Simulation summary

strontianite (SrCO3) in Pnma was studied in HSEsol, where its volume per atom equals 12.6 Å3/atom. Experimentally, it has a volume of 12.95 Å³/atom (diffraction). Within rev-vdW-DF2, Heusler AlTaNi2 is found to have a volume per atom of 13.2 Å3/atom. Within HSE06+D3, L21 TiCo2Si is found to have a volume per atom of 11.2 Å3/atom. MgCu2-type Zn2Zr was studied in RPBE, where its volume per atom equals 17.4 Å3/atom. As measured, Zn2Zr (Fd-3m) has a volume of 16.86 Å³/atom (diffraction). hexagonal close-packed Tl was studied in r2SCAN+rVV10, where its volume per atom equals 29.0 Å3/atom. When Tl (P63/mmc) is measured, the volume is 28.04 Å³/atom (5 K, diffraction). InAgCs2Cl6 double perovskite was studied in r2SCAN+rVV10, where its volume per atom equals 28.3 Å3/atom. Experimentally, it has a volume of 28.68 Å³/atom (213 K, diffraction). Within HSE06+D3, GdPt2 in Fd-3m is found to have a volume per atom of 17.9 Å3/atom. Measurements on GdPt2 (Fd-3m) find a volume of 18.54 Å³/atom (diffraction). monoclinic Sm2O3 in C2/m was studied in r2SCAN, where its volume per atom equals 15.0 Å3/atom. When it is measured, the volume is 14.97 Å³/atom (diffraction). orthorhombic InSmBa2Se5 in Cmc21 was studied in rVV10, where its volume per atom equals 31.2 Å3/atom. When it is measured, the volume is 29.67 Å³/atom (153 K, diffraction). rock-salt YN was studied in PBE+D3, where its volume per atom equals 14.4 Å3/atom. In experiments on YN (Fm-3m), the volume is 14.65 Å³/atom (diffraction). chalcopyrite AgGaSe2 in I-42d was studied in r2SCAN, where its volume per atom equals 24.8 Å3/atom. Experiment gives it a volume of 24.26 Å³/atom (diffraction). Within revPBE, tetragonal NdTe2 in P4/nmm is found to have a volume per atom of 31.8 Å3/atom. When it is measured, the volume is 29.30 Å³/atom (diffraction). Within HSE06, C54 TiSi2 is found to have a volume per atom of 13.9 Å3/atom. Experiment gives it a volume of 14.14 Å³/atom (diffraction). β-KBH4 was studied in PBE0, where its volume per atom equals 12.3 Å3/atom. When it is measured, the volume is 12.01 Å³/atom (diffraction). Within PBE+D3, C40 VSi2 is found to have a volume per atom of 12.2 Å3/atom. In experiments on it, the volume is 12.82 Å³/atom (diffraction). FeV2O4 in Fd-3m was studied in r2SCAN+U, where its volume per atom equals 10.9 Å3/atom. Experimentally, FeV2O4 (Fd-3m) has a volume of 10.79 Å³/atom (diffraction).